- Mg<sub>2</sub>Ag<sub>5</sub> [Immm], Au-on-Mg substitution (AuMg), doped with 25% gold: DFT (PBEsol) a-axis lattice constant 2.950 angstrom, b-axis lattice constant 3.979 angstrom, unit-cell edge length c 20.32 angstrom, average distance from the dopant site to its 12 nearest neighbors 2.908 angstrom, change in average atomic volume -2.124 %
- titanium nitride (TiN) [I4/mmm], C-on-N substitution (CN), doped with 6.25% carbon and biaxially strained by -0.75% in the (001) plane: DFT (PBEsol) a-axis lattice constant 2.951 angstrom, unit-cell edge length c 4.227 angstrom, average distance from the dopant site to its 6 nearest neighbors 2.081 angstrom, change in average atomic volume 0.181 %
- Ga4Te2SeS [P3m1], Sn substituting for Ga (site 4 of 4), 1 in 16: PBE+D3(BJ) a-axis lattice constant 3.917 angstrom, unit-cell edge length c 16.20 angstrom, average distance from the dopant site to its 4 nearest neighbors 2.761 angstrom, change in average atomic volume 1.181 %
- orthorhombic SrCuO<sub>2</sub>: DFT (PBE) a-axis lattice constant 3.656 angstrom, b-axis lattice constant 16.27 angstrom, unit-cell edge length c 3.983 angstrom, theoretical density 5.136 g cm⁻³, mean NN distance 2.055 angstrom, smallest interatomic separation 1.910 angstrom [observed: a = 3.574, b = 16.332, c = 3.911 Å (orthorhombic, zigzag Cu-O chains, powder X-ray diffraction, on the paper's own axes), density = 5.32 g/cm³ (single crystal, X-ray density)]
- ordered W<sub>0.5</sub>Mo<sub>0.5</sub>S<sub>2</sub> [Pmmn]: r2SCAN+D3(BJ) a-axis lattice constant 3.169 angstrom, b-axis lattice constant 12.36 angstrom, unit-cell edge length c 5.491 angstrom
- LiGe<sub>2</sub>N<sub>3</sub> [Cmc2<sub>1</sub>], Al-on-Ge substitution (AlGe), 1-in-12 replacement: r2SCAN meta-GGA a-axis lattice constant 9.554 angstrom, b-axis lattice constant 5.529 angstrom, unit-cell edge length c 5.049 angstrom, average distance from the dopant site to its 4 nearest neighbors 1.863 angstrom, change in average atomic volume 0.455 %
- NiZnAl<sub>4</sub> [I422], Ag-on-Zn substitution (AgZn), 1-in-4 replacement: DFT (PBEsol) a-axis lattice constant 6.060 angstrom, unit-cell edge length c 4.828 angstrom, average distance from the dopant site to its 10 nearest neighbors 2.581 angstrom, change in average atomic volume 1.413 %
- WC-type molybdenum mononitride [P-6m2], W-on-Mo substitution (WMo), doped with 25% tungsten: DFT (PBE) a-axis lattice constant 2.874 angstrom, unit-cell edge length c 2.865 angstrom, average distance from the dopant site to its 6 nearest neighbors 2.180 angstrom, change in average atomic volume 0.512 %
- gallium nitride (GaN), (110)-cut slab, around 11 Å in thickness: DFT (PBEsol) a-axis lattice constant 3.179 angstrom, b-axis lattice constant 4.496 angstrom, mean NN distance 1.913 angstrom, z<sub>max</sub> − z<sub>min</sub> of the atomic positions 9.628 angstrom
- mercury iron aluminum sulfide (HgFeAl₄S₈) [F4̄3m, cubic]: DFT (PBEsol) a-axis lattice constant 10.11 angstrom
- orthorhombic dinickel germanide, Si-on-Ge substitution (SiGe), doped with 25% silicon: DFT (PBE) a-axis lattice constant 5.150 angstrom, b-axis lattice constant 3.802 angstrom, unit-cell edge length c 7.222 angstrom, average distance from the dopant site to its 10 nearest neighbors 2.455 angstrom, change in average atomic volume -1.838 %
- ordered Ta<sub>0.5</sub>Nb<sub>0.5</sub>Si<sub>2</sub> [P2]: DFT (PBEsol) a-axis lattice constant 4.767 angstrom, b-axis lattice constant 8.250 angstrom, unit-cell edge length c 6.564 angstrom
- Ti<sub>2</sub>TaNbB<sub>8</sub> [Pmmm]: DFT (PBEsol) a-axis lattice constant 3.057 angstrom, b-axis lattice constant 5.297 angstrom, unit-cell edge length c 6.460 angstrom
- 312 MAX phase Ti<sub>3</sub>C<sub>2</sub>Ge, Sn-on-Ge substitution (SnGe), 1-in-8 replacement: r2SCAN meta-GGA a-axis lattice constant 3.095 angstrom, unit-cell edge length c 17.93 angstrom, average distance from the dopant site to its 12 nearest neighbors 2.960 angstrom, change in average atomic volume 1.067 %
- WMoSSe3 [Pmn21]: rVV10 a-axis lattice constant 3.318 angstrom, b-axis lattice constant 5.745 angstrom, unit-cell edge length c 13.00 angstrom
- palladium diselenide (PdSe<sub>2</sub>) [Pbca], Bi-on-Se substitution (BiSe), 1-in-16 replacement: r2SCAN+rVV10 a-axis lattice constant 6.240 angstrom, b-axis lattice constant 6.240 angstrom, unit-cell edge length c 6.240 angstrom, average distance from the dopant site to its 4 nearest neighbors 2.704 angstrom, change in average atomic volume 1.672 %
- CdSb-type zinc monoarsenide, Ga-on-Zn substitution (GaZn), doped with 12.5% gallium: DFT (PBE) a-axis lattice constant 5.762 angstrom, b-axis lattice constant 7.407 angstrom, unit-cell edge length c 7.701 angstrom, average distance from the dopant site to its 5 nearest neighbors 2.682 angstrom, change in average atomic volume 1.972 %
- SrIrP [P2<sub>1</sub>3], As-on-P substitution (AsP), doped with 25% arsenic: DFT (PBEsol) a-axis lattice constant 6.360 angstrom, average distance from the dopant site to its 3 nearest neighbors 2.398 angstrom, change in average atomic volume 2.439 %
- Hf3As2S3 [P-62m]: DFT (PBEsol) a-axis lattice constant 7.103 angstrom, unit-cell edge length c 3.623 angstrom, theoretical density 8.197 g cm⁻³, mean NN distance 2.559 angstrom, smallest interatomic separation 2.467 angstrom
- Li2ZnSi3 [Cm], As substituting for Si (next to 3 Li and 4 Si), 1 in 12: DFT (PBE) a-axis lattice constant 7.108 angstrom, b-axis lattice constant 4.102 angstrom, unit-cell edge length c 6.558 angstrom, average distance from the dopant site to its 7 nearest neighbors 2.697 angstrom, change in average atomic volume 1.760 %
- Mo2Se3Te [P3m1], under -1.5% of biaxial strain in the (0001) plane: PBE+D3(BJ) a-axis lattice constant 3.281 angstrom, unit-cell edge length c 13.04 angstrom
- NbW [Cmmm]: DFT (PBE) a-axis lattice constant 3.238 angstrom, b-axis lattice constant 4.561 angstrom, unit-cell edge length c 4.586 angstrom, theoretical density 13.57 g cm⁻³, mean NN distance 2.797 angstrom, smallest interatomic separation 2.797 angstrom
- Janus SnSSe [P3m1]: PBE+D3(BJ) a-axis lattice constant 3.749 angstrom, unit-cell edge length c 5.894 angstrom, theoretical density 5.318 g cm⁻³, mean NN distance 2.640 angstrom, mean interlayer d-spacing 5.894 angstrom
- PdNiSi<sub>2</sub> [Pmn2<sub>1</sub>]: DFT (PBEsol) a-axis lattice constant 3.388 angstrom, b-axis lattice constant 5.371 angstrom, unit-cell edge length c 5.830 angstrom, theoretical density 6.927 g cm⁻³, mean NN distance 2.333 angstrom, smallest interatomic separation 2.332 angstrom
- Mg<sub>2</sub>Zn<sub>5</sub>O<sub>7</sub> [R3m], In-on-Mg substitution (InMg) (site 2 of 2), 1-in-6 replacement: DFT (PBEsol) a-axis lattice constant 3.248 angstrom, unit-cell edge length c 55.32 angstrom, average distance from the dopant site to its 4 nearest neighbors 2.096 angstrom, change in average atomic volume 1.969 %
- GeSiO4 [I-4], under +2.25% of biaxial strain in the (001) plane: DFT (PBE) a-axis lattice constant 5.161 angstrom, unit-cell edge length c 7.396 angstrom
- wurtzite cadmium sulfide [P6<sub>3</sub>mc], Mn-on-Cd substitution (MnCd), doped with 25% manganese: DFT-LDA a-axis lattice constant 4.035 angstrom, unit-cell edge length c 6.552 angstrom, average distance from the dopant site to its 4 nearest neighbors 2.392 angstrom, change in average atomic volume -4.154 %
- GeSi5 [Cmc21], P substituting for Ge, 25% P: r2SCAN meta-GGA a-axis lattice constant 3.912 angstrom, b-axis lattice constant 10.66 angstrom, unit-cell edge length c 12.54 angstrom, average distance from the dopant site to its 4 nearest neighbors 2.333 angstrom, change in average atomic volume -1.100 %
- ordered HgTe<sub>0.25</sub>S<sub>0.75</sub> [P-43m], Bi-on-Te substitution (BiTe), 1-in-4 replacement: r2SCAN meta-GGA a-axis lattice constant 6.104 angstrom, average distance from the dopant site to its 4 nearest neighbors 2.773 angstrom, change in average atomic volume 0.567 %
- InGaSTe, atomically thin sheet: DFT (PBEsol) a-axis lattice constant 3.917 angstrom, mean NN distance 2.564 angstrom, z<sub>max</sub> − z<sub>min</sub> of the atomic positions 5.120 angstrom, average distance from S to its 3 nearest neighbors 2.442 angstrom
- SnSi4C5 [I-4], B substituting for C (next to 4 Si), 1 in 20: DFT (PBEsol) a-axis lattice constant 7.116 angstrom, unit-cell edge length c 4.502 angstrom, average distance from the dopant site to its 4 nearest neighbors 1.973 angstrom, change in average atomic volume 1.151 %
- NbWSe<sub>4</sub> [P-3m1], Bi-on-Nb substitution (BiNb), doped with 25% bismuth: r2SCAN+rVV10 a-axis lattice constant 3.401 angstrom, unit-cell edge length c 26.42 angstrom, average distance from the dopant site to its 6 nearest neighbors 2.887 angstrom, change in average atomic volume 2.512 %